Calculated properties

compound  space group  system  method  remark  result  measured
intermetallic Sc2RuNi  P4/mmm  -  PBEsol  -  volume 16 Å³/atom  -
BeZn4STe4  I-4  -  PBEsol+D3(BJ)  doubtful: it includes the strain energy of another functional's geometry  energy of formation -0.4 eV/atom  -
intermetallic V5RuGa2  P-4m2  -  PET-OMAD-S (machine-learned potential)  -  shear modulus (Hill average) 80.90 GPa; Young's modulus (Hill average) 211.7 GPa; elastic constant C11 305.2 GPa; elastic constant C12 121.1 GPa; elastic constant C13 117.1 GPa; elastic constant C33 335.9 GPa  -
CuAlSTe  Cc  -  rSCAN  doubtful: it includes the strain energy of another functional's geometry  energy of formation -0.7 eV/atom  -
Al4NAs2P  R3m  -  PBEsol  -  calculated band gap 0.0 eV  -
IrB (iridium boride)  P-6m2  -  r2SCAN  -  lowest optical phonon at the zone centre (negative if imaginary) 391.6 cm⁻¹  -
BiGaSeO6  P312  -  PET-OMat-S (machine-learned potential)  -  elastic constant C44 69.70 GPa; Poisson's ratio (Hill average) 0.297; longitudinal speed of sound in a polycrystal 5.816 km/s; transverse speed of sound in a polycrystal 3.125 km/s; elastic Debye temperature 447.9 K  -
intermetallic Mg2NiCu  Fm-3m  -  HSE06  -  lowest optical phonon at the zone centre (negative if imaginary) 108.6 cm⁻¹  -
cinnabar CdTe  P3121  -  LDA  -  volume 30 Å³/atom  CdTe (F-43m): volume = 34.01 Å³/atom (diffraction)
ZrIr2SSe5  Cm  under 1.5 GPa pressure  optB86b-vdW  -  calculated band gap 0.0 eV  -
intermetallic Hf2Pd3Ag  P4mm  ε_[001] = +1%, uniaxial  r2SCAN  -  density of states within about 0.2 eV of the Fermi level 0.341 states/eV per atom; energy relative to the unstrained cell 1.041 meV/atom; uniaxial stress, positive in tension 1.779 GPa  -
InB4N3P2  Cm  -  vdW-DF-cx  -  density of states within about 0.2 eV of the Fermi level 0.130 states/eV per atom  -
Cs2KRbAg2Sb2  Pm  -  vdW-DF3-opt2  -  volume 38 Å³/atom  -
LaBi4AgS8 (lanthanum bismuth silver sulfide)  R3m  -  LC-ωPBE  -  calculated band gap 6.0 eV  -
Zr3Ti3Ge2As  P-62m  (0001) plane strained biaxially by +2%, remaining dimensions unchanged  r2SCAN  without LO-TO splitting  top optical phonon 294 cm-1  -
Zr2WV3  R-3m  -  HSE06  -  bulk modulus 175 GPa  -
BaCuAs2 (barium copper arsenide)  Cmcm  -  HSE06  -  volume 23 Å³/atom  -
InGaSb2  P4/nmm  -  PET-OMAD-S (machine-learned potential)  -  energy of formation 0.0 eV/atom  -
Sc6As2PSe3  C2/m  ε_[100] = +2.4%, uniaxial  PBEsol  -  density of states within about 0.4 eV of the Fermi level 0.397 states/eV per atom; energy relative to the unstrained cell 4.925 meV/atom; uniaxial stress, positive in tension 3.397 GPa  -
SrCaMgAsP  Cmc2_1  -  r2SCAN  -  static permittivity 16  -
CSe  Pnma  -  rVV10  -  volume 26 Å³/atom  -
intermetallic WNi4  R-3m  -  AM05  -  spin polarisation near the Fermi level -53.56 %; largest spin moment on one atom 0.519 μB  -
intermetallic YRuIrGa2  I-4m2  -  r2SCAN  -  volume 18 Å³/atom  -
intermetallic NiCu2  C2/m  -  r2SCAN  -  density 9.315 g/cm³; mean distance to the nearest neighbour 2.480 Å; lattice constant a 7.851 Å; lattice constant b 3.554 Å; lattice constant c 4.986 Å; β of the conventional cell 107.8 °  -
Ga4NP2Sb  P3m1  ε_[1-100] = +2%, uniaxial  AM05  -  density of states within about 0.2 eV of the Fermi level 0.111 states/eV per atom  -
KSnP (potassium tin phosphide)  R3m  -  r2SCAN+D3(BJ)  doubtful: it includes the strain energy of another functional's geometry  energy of formation -0.5 eV/atom  -
Ti3S  R-3c  -  PBEsol+U  -  density of states within about 0.2 eV of the Fermi level 0.932 states/eV per atom  -
BaSr5S2Se4  C2/m  -  r2SCAN  -  static permittivity 11  -
ordered Hf0.5Zr0.5O2  I4_1/a  -  r2SCAN  -  volume 11 Å³/atom  -
Cs5AuO2S  P4/mmm  -  PBEsol  -  lowest optical phonon at the zone centre (negative if imaginary) 16.87 cm⁻¹; mean electronic relative permittivity 3.639; long-wavelength refractive index (mean over directions) 1.908  -
Fe2CoIr6  P-31m  +3% biaxial strain in the (0001) plane  PBEsol+DMFT  -  largest lasting moment of a d shell in the paramagnet 2.125 μB; largest instantaneous moment of a d shell 2.546 μB  -
intermetallic WMo2Cr  F-43m  -  PBEsol  -  energy of formation 0.1 eV/atom  -